{"compound": "CuAgF6", "space_group": "No. 148", "method": "SevenNet-l3i5 (machine-learned potential)", "bulk modulus [GPa]": 25}
{"compound": "Al2Ga5As5Sb2", "space_group": "No. 160", "system": "+1.5% [0001] uniaxial strain", "method": "SG4", "volume [Å³/atom]": 25}
{"compound": "AmS2", "space_group": "No. 11", "method": "LDA", "remark": "not the ground state", "net magnetic moment [μB/atom]": 0.0}
{"compound": "TaCs2Br6", "space_group": "No. 225", "method": "LAK", "density of states within about 0.2 eV of the Fermi level [states/eV per atom]": 1.161}
{"compound": "PrVOSe2", "space_group": "C2/m", "method": "PET-OMat-S (machine-learned potential)", "volume [Å³/atom]": 19}
{"compound": "Mn3Ta5", "space_group": "No. 123", "system": "+0.75% [001] uniaxial strain", "method": "r2SCAN", "volume [Å³/atom]": 15}
{"compound": "NaSbF6", "space_group": "No. 225", "method": "LDA", "mean electron effective mass [m_e]": 0.83}
{"compound": "Zr3TiSe6Te2", "space_group": "No. 156", "system": "under 4.5 GPa", "method": "rev-vdW-DF2", "volume [Å³/atom]": 23}
{"compound": "PbN3I", "space_group": "No. 11", "method": "PBEsol", "shear modulus (Hill average) [GPa]": 14.21, "Young's modulus (Hill average) [GPa]": 37.24, "median energy of the optical transitions [eV]": 4.465, "Poisson's ratio (Hill average)": 0.310, "longitudinal speed of sound in a polycrystal [km/s]": 2.861}
{"compound": "Ni3CoMn6", "space_group": "No. 99", "method": "MEAM (force field)", "volume [Å³/atom]": 12}
{"compound": "TaNb6", "space_group": "I4/mmm", "system": "+2.4% biaxial strain in the (001) plane", "method": "r2SCAN", "lattice constant a [Å]": 3.382, "lattice constant c [Å]": 22.47, "density [g/cm³]": 9.540, "mean distance to the nearest neighbour [Å]": 2.877, "shortest distance from Ta to its first shell of neighbours [Å]": 2.884, "longest distance from Ta to its first shell of neighbours [Å]": 2.884}
{"compound": "MnCu2GeS4", "space_group": "No. 121", "system": "-1% equibiaxial strain in (001)", "method": "rVV10", "density of states within about 0.2 eV of the Fermi level [states/eV per atom]": 0.135, "spin polarisation near the Fermi level [%]": 23.02, "largest spin moment on one atom [μB]": 4.073, "energy relative to the unstrained cell [meV/atom]": 1.072, "mean in-plane stress, positive in tension [GPa]": -0.850, "measured": "unstrained MnCu2GeS4 (Pmn21): ordered moment 4.3 μB (for Mn, neutron diffraction)"}